Formula  Space group  System  Method  Result  experimental value
BeGeAs2  I-42d  -  r²SCAN  direction-averaged hole mass mh (harmonic mean) 0.189 m_e; melting temperature Tm 1360 K  -
BBe₂F₂KO₃  No. 155  -1.6% [112̄0] uniaxial strain  GGA-PBEsol  calculated bandgap energy 6.12 eV  unstrained BBe2F2KO3 (R32): optical gap = 8.43 eV (UV absorption edge)
rhombohedral perovskite AlBiO₃  -  biaxial ε∥ = -3%, (0001) plane  GGA-PBEsol  direction-averaged hole mass mh (harmonic mean) 1.885 m_e; avg. in-plane stress (+ = tension) -13.45 GPa  -
zincblende SZn  -  +2% equibiaxial strain in (001), other strain components zero  DFT-LDA  strain energy per atom 7.746 meV/atom; avg. in-plane stress (+ = tension) 3.452 GPa  -
O₆PbSnY₂  No. 155  -  r²SCAN  calculated minimum direct band gap 1.565 eV  -
B3 CZr  -  -  RPBE  B0 143 GPa  CZr (cubic, Fm-3m): bulk modulus = 223 GPa (293 K, polycrystal average from single-crystal data)
TaWCu6  P4/mmm  -  DFT-LDA  electronic density of states near the Fermi level (within about 0.2 eV) 0.572 states/eV per atom  -
In₂Mn₉Tb  No. 194  -  GGA-PBE  E_f 0.15 eV/atom  -